Simulation summary

According to r²SCAN+rVV10, ullmannite-type PdSbTe has an atomic volume of 24 A^3/atom. Experimentally, PdSbTe (P213) has a volume of 23.27 Å³/atom (diffraction).
According to r²SCAN+rVV10, Br2O (I4_1/amd) has a computed minimum vertical gap between the valence and conduction bands of 0.52 eV.
According to r2SCAN, RhHgCd (I4/mmm) has an atomic volume of 21 A^3/atom.
According to r2SCAN, millerite (NiS) (R3m) has a vF (rms) of 3.52 10⁵ m/s and an ωp,mid/ωp,min of 1.0.
At the r2SCAN level, Zr3Co3Sb4 (Fdd2) shows an atomic volume of 19 A^3/atom.
At the r²SCAN+rVV10 level, Sr2SnSe4 (Fd-3m) shows a formation energy of -1.4 eV per atom.
At the r2SCAN level, Ba2ZnSb2 (Ibam) shows an ion-clamped dielectric constant of 10.15.
At the r2SCAN level, Mg(SCN)2 (C2/m) shows an atomic volume of 18 A^3/atom.
At the r2SCAN level, MgB2H6 (R-3) shows a D_calc of 1.11 g/cm³, an energy relative to the most stable decomposition products of 112 meV per atom and a cohesive energy (E_coh) of 3.27 eV per atom.
According to r2SCAN, Ra2LaTaO6 (C2/m) (temperature: 300) has a lattice thermal conductivity along the most conductive direction at 300 K (BTE, r2SCAN) of 1.15 W/(m·K), an isotope-pure κph at T = 300 K, averaged over directions (BTE, r2SCAN) of 1.13 W/(m·K), a 4ph scattering rate Γ_4ph normalised by the total rate for heat-carrying modes at 300 K (BTE with r2SCAN force constants) of 26 % and a cutoff MFP giving half of the total lattice thermal conductivity at 300 K by the BTE with the r2SCAN meta-GGA of 1.2 nm.
According to r2SCAN, LiAsF6 (R-3) has a formation energy of -2.6 eV per atom.
According to time-dependent r²SCAN, Co8S9Cl60 (C2) has an energy of the dominant peak in the electron energy-loss spectrum from time-dependent DFT of 23.5 eV.
At the r2SCAN level, In2TiO5 (Pnma) shows a formation energy of -2.4 eV per atom.
According to a learned potential, harmonic, on a structure that the potential relaxed and DFT didn't, LiBeN (P21/c) has a lowest Γ-point optical phonon frequency from a machine-learned potential (negative if imaginary) of 287 cm-1, a maximum phonon frequency at Γ from a machine-learned interatomic potential (no NAC) of 1046 cm-1, a lowest phonon frequency at cell-doubling wavevectors from a machine-learning potential (negative if imaginary) of 160 cm-1, a frequency of the most unstable phonon mode with a machine-learned interatomic potential (negative, or 0 if all modes are stable) of 0 cm-1, a highest phonon frequency from a machine-learned interatomic potential of 1188 cm-1 and an average phonon frequency from a machine-learning interatomic potential of 553 cm-1.
According to r²SCAN+rVV10, Ba2SrI6 (I4/mmm) has a formation energy of -2.0 eV per atom.
According to r²SCAN+rVV10, LuYCl3 (C2/m) has a computed band gap Eg of 0.9 eV.